First-principles data

Calculations on Hf2NiCu3Al2 in #156 with PBEsol yield an atomic volume of 14.7 Å^3/atom. When YGa2 (P6/mmm) is measured, the volume is 21.05 Å³/atom (diffraction). Calculations on YGa2 in #12 with r2SCAN yield an atomic volume of 21.4 Å^3/atom. Calculations on Pt2TeSeS2 in P3m1 (1 + 1 superlattice) with r2SCAN+D3(BJ) yield an atomic volume of 20.2 Å^3/atom. Calculations on Zn2Sn2Ge2P2BiAs in #1 (superlattice period 2 + 2) with PET-MAD-S 1.6 (machine-learned potential) yield an atomic volume of 23.3 Å^3/atom.